DFT results

1. trigonal ordered Mg₀.₂₅Zn₀.₇₅O [P3m1, no. 156], (0001)-plane biaxial strain: -2%: DFT (PBEsol) harmonic mean of the directional hole effective masses 0.639 m₀, energy relative to the unstrained structure 6.669 meV per atom, average in-plane stress (tensile positive) -4.423 GPa
2. tetragonal CoF₄Li [I4₁/amd, no. 141]: r2SCAN meta-GGA total magnetic moment per atom 0.67 μ_B/atom
3. orthorhombic SiTa [Cmmm, no. 65]: DFT (PBE) vt (polycrystal) 2.835 km s⁻¹, ΘD (elastic) 375.0 K
4. monoclinic GeO₆Si₂ [C2, no. 5]: r2SCAN meta-GGA average electron effective mass 0.52 m₀
5. monoclinic ordered SnPtS₃.₅Se₀.₅ [Cm, no. 8]: PET-OMAD-S (machine-learned potential) softest optical mode frequency at q = 0 (negative if unstable) 66.04 cm^-1
6. trigonal Pb₅SiSn₂ [P3m1, no. 156]: rSCAN D(E) averaged from about 0.2 eV below to about 0.2 eV above EF 0.253 states/eV per atom
7. TaTi3Zn2Si2 [Cmme]: PET-MAD-S 1.6 (machine-learned potential) formation energy -0.39 eV atom⁻¹
8. cubic Li₂O (dilithium oxide) [Fm-3m, no. 225], (111)-plane biaxial strain: +0.8%: r2SCAN meta-GGA atomic volume 8.3 A^3/atom [experiment: unstrained Li2O (Fm-3m): volume = 8.23 Å³/atom (diffraction)]
9. tetragonal CoNbRu₂ [P4/mmm, no. 123]: DFT (PBEsol) (remark: without LO-TO splitting) highest optical phonon frequency at Γ 231 cm^-1
10. trigonal ordered In₀.₇₅Ga₀.₂₅Se₀.₇₅S₀.₂₅ [P3m1, no. 156]: PET-MAD-S 1.6+D3(BJ) (machine-learned potential) G_VRH 17.02 GPa, Hill-averaged Young's modulus 43.18 GPa, C11 77.27 GPa, C12 25.82 GPa, C13 12.63 GPa, C33 41.08 GPa
11. Cs2MnTe2 [Ibam], -1.5% uniaxial strain along [010]: SCAN maximum local spin moment 4.397 μ_B
12. orthorhombic O₆Si₂Sn [C222, no. 21], same cell size and shape as GeSi₂O₆: DFT (PBEsol) average electron effective mass 0.62 m₀